Simulation summary

Compound	Symmetry	System	Method	Remark	Work function φ [eV]	measured
Pb-Sn compound PbSn	Pmma	(1 1 0) facet, film thickness 11.8 Å	PBEsol	-	3.86	-
HfSeTe	P3m1	nanosheet, 3L	LDA	doubtful	5.11	-
Mn3Ir	P63/mmc	(10-10) surface, 13.4 Å film	PBEsol	doubtful	4.95	-
Al-Cu compound Al$_2$Cu	P$\bar{3}$m1	(10$\bar{1}$0) facet, film thickness 7.5 Å	PBEsol	-	4.05	-
Pd$_4$Co$_2$Si$_3$ (palladium cobalt silicide)	Amm2	(0 1 0) facet, film thickness 20.6 Å	PBE	-	4.61	-
rock-salt scandium(III) nitride	Fm$\bar{3}$m	(0 0 1) facet, film thickness 6.8 Å	LDA	-	3.76	-
monoclinic copper germanium sulphide	Cc	(0 1 0) facet, film thickness 5.7 Å	PBE	doubtful	5.14	-
Cu-Al compound Cu$_4$Al$_3$	R$\bar{3}$m	(11$\bar{2}$0) facet, film thickness 6.7 Å	PBEsol	-	4.35	-
HfZrC2	R-3m	(11-20) surface, 9.9 Å film	PBE	-	3.38	-
Ni$_2$GeSi	Pmc2$_1$	(0 1 0) facet, film thickness 5.7 Å	PBE	-	4.41	-
B2 NiAl	Pm-3m	(110) surface, 12.1 Å film	PBEsol	-	4.85	work function 4.81 eV (CsCl structure (B2), (110) face, photoemission low-energy cutoff)
TaTi$_2$C$_3$ (tantalum titanium carbide)	Immm	(0 1 0) facet, film thickness 6.6 Å	PBE	-	3.82	-
Fe-Co-Pd-Ni compound Fe$_3$CoPdNi	Amm2	(0 1 0) facet, film thickness 7.4 Å	PBE	-	4.56	-
Ti-Ta-Re compound TiTaRe$_2$	Fm$\bar{3}$m	(1 1 0) facet, film thickness 8.9 Å	r2SCAN	-	4.74	-
rock-salt zirconium(III) nitride	Fm$\bar{3}$m	(1 1 0) facet, film thickness 9.7 Å	PBEsol	-	2.87	ZrN (Fm-3m): work function 3.9 eV
Ti-Rh compound TiRh	R$\bar{3}$m	(11$\bar{2}$0) facet, film thickness 8.8 Å	PBEsol	-	3.94	-